DFT results

| formula | symmetry | case | method | remark | result | experiment |
|---|---|---|---|---|---|---|
| VTaMoIr | F-43m | - | DFT (PBEsol) | - | DOS within ~0.2 eV of EF 0.929 states/eV per atom; average band velocity magnitude at EF 3.027 10⁵ m/s; Hill-averaged shear modulus GH 112.3 GPa; VRH-averaged elastic modulus E 296.1 GPa; C11 431.9 GPa; C12 190.9 GPa | - |
| rutile niobium dioxide | #136 | - | r2SCAN meta-GGA | - | volume per atom 12 A^3/atom | NbO2 (I41/a): volume = 11.69 Å³/atom (diffraction) |
| CdPbSSe | #160 | - | DFT-LDA | - | directional harmonic mean hole mass ⟨1/mh*⟩⁻¹ 0.396 m0 | - |
| orthorhombic magnesium silicon nitride | - | - | r2SCAN meta-GGA | - | directional harmonic mean hole mass ⟨1/mh*⟩⁻¹ 1.405 m0 | - |
| V₃Cu | #65 | - | HSE06 hybrid DFT | - | bulk modulus B0 180 GPa | - |
| C₂₀H₂₀S₂ | #2 | 2 GPa | rVV10 | doubtful | directional harmonic mean hole mass ⟨1/mh*⟩⁻¹ 2.096 m0 | - |
| Ag₂InAsS₄ | #40 | - | r2SCAN meta-GGA | - | formation energy per atom -0.3 eV atom⁻¹ | - |
| Mg2SiGeP2As2 | C2 | C2 order with 50% unlike pairs | PBEsol+D3(BJ) | doubtful: it includes the strain energy of another functional's geometry | formation energy per atom -0.3 eV atom⁻¹ | - |
| InB₃AsPSb₂ | #24 | - | HSE12s | - | calculated band-gap energy 0.5 eV | - |
| TiCoSi | #62 | - | PET-MAD-S 1.6 (machine-learned potential) | - | volume per atom 13 A^3/atom | - |
| Hf₃PtS₈ | #164 | - | rev-vdW-DF2 | - | directional harmonic mean hole mass ⟨1/mh*⟩⁻¹ 0.942 m0 | - |
| CaSnF6 | Fm-3m | - | OFR2 | - | volume per atom 19 A^3/atom | - |
| W₂Co₃Ag₃ | #38 | - | DFT (PBEsol) | - | volume per atom 14 A^3/atom | - |
| Zr₃PtS₆Se₂ | #156 | ε_biax = -1.5% in the (0001) plane | HSE06+D3 | - | volume per atom 23 A^3/atom | - |
| Rh₄Ru₅ | #139 | - | PET-OMat-S (machine-learned potential) | - | Hill-averaged shear modulus GH 170.7 GPa; VRH-averaged elastic modulus E 423.7 GPa; C11 530.0 GPa; C12 92.06 GPa; C13 195.7 GPa; C33 432.4 GPa | - |
| Mn₃PtPdNi₇ | #69 | - | DFT (PBEsol) | - | DOS within ~0.4 eV of EF 1.091 states/eV per atom; degree of spin polarisation around EF 15.41 %; maximum site-projected spin moment 3.285 μ_B | - |
| GeI₃ | #148 | - | HSE06+D3 | - | electron band mass 1.47 m0 | - |
| NaTlIn₂ICl₃ | #6 | - | DFT-LDA | doubtful: it includes the strain energy of another functional's geometry | formation energy per atom -1.1 eV atom⁻¹ | - |
| Ni₁₂In₃Sn | #123 | - | HSEsol | doubtful | volume per atom 12 A^3/atom | - |
| Ga₅AlB₂N₈ | #156 | - | HSE06 hybrid DFT | - | volume per atom 10 A^3/atom | - |
| BaCo2Ge | P63/mmc | - | PBEsol+SOC | - | magnetic moment per atom 0.7 μB/atom | - |
| PtPd₂Ge₄ | #166 | - | DFT-LDA | - | DOS within ~0.2 eV of EF 0.363 states/eV per atom | - |
| orthorhombic AgCNS | #58 | ε_biax = +1% in the (001) plane | r2SCAN meta-GGA | - | directional harmonic mean hole mass ⟨1/mh*⟩⁻¹ 0.907 m0; elastic strain energy 0.288 meV per atom; direction-averaged in-plane stress σip (positive for tension) 0.363 GPa | - |
| PdCoNi2Si8 | R-3m | at 6 GPa | rSCAN | - | DOS within ~0.4 eV of EF 0.204 states/eV per atom | - |